formula; symmetry; case; method; remark; result; experimental value
trigonal ordered In0.75Ga0.25N; P3m1, No. 156; -; LAK; -; conduction-band effective mass 0.06 m_0; -
monoclinic Ag1 Cl4 In1; C2/m, No. 12; -; PBE+D3(BJ); -; computed direct gap Eg,dir 1.865 eV; -
hexagonal B1 Ga1 P2; P-6m2, No. 187; -; r2SCAN+rVV10; -; mean atomic volume 21 Å^3/atom; -
rhombohedral Ge3 Si7 Sn4; R3m, No. 160; -; DFT-PBEsol; -; "unit-cell parameter a 4.075 angstrom; length of lattice vector c 70.93 angstrom; crystallographic density Dx 4.343 g cm⁻³; average distance from each atom to its closest neighbor 2.467 angstrom; minimum distance from Ge to its nearest neighbors 2.394 angstrom; maximum distance from Ge to its first-shell neighbors 2.560 angstrom"; -
monoclinic ordered SnS1.25Se0.75; Cm, No. 8; -; HSE06@PBE; -; computed Eg 1.2 eV; SnS1.25Se0.75 (alloy, P-3m1): optical gap = 1.71 eV (300 K, piezoreflectance)
tetragonal Fe1 O2 Pb1; P4/mmm, No. 123; -; revPBE; doubtful: it includes the strain energy of another functional's geometry; formation energy per atom -0.8 eV atom⁻¹; -
monoclinic In2 N4 Sc1 Y1; C2, No. 5; -; RPBE; -; computed Eg 0.9 eV; -
α-strontium disilicide; -; -; DFT-r2SCAN; -; mean atomic volume 23 Å^3/atom; volume = 23.26 Å³/atom (diffraction)
MoSiC2; P3m1; +3% biaxial strain in the (10-10) plane, other dimensions held; r2SCAN+SOC; -; "mean Fermi velocity ⟨vF⟩ 3.510 10⁵ m/s; E(ε) − E(0) 33.19 meV atom⁻¹; ⟨σ∥⟩ (tension positive) 14.29 GPa"; -
hexagonal N2 Ta1 Ti1; P-6m2, No. 187; -; DFT-PBEsol; -; computed Eg 0.0 eV; -
S6 Ti1 Zr2; -; ultrathin sheet, in-plane uniaxial ε = +2.4%, ⊥ shortest lattice translation; DFT-PBEsol; -; "E(ε) − E(0) 4.844 meV atom⁻¹; in-plane uniaxial stress (+ tensile, − compressive) 1.756 N/m"; -
InCu7O4; C2/m; -; DFT-PBEsol; without LO-TO splitting; ω_max(Γ) 655 cm^-1; -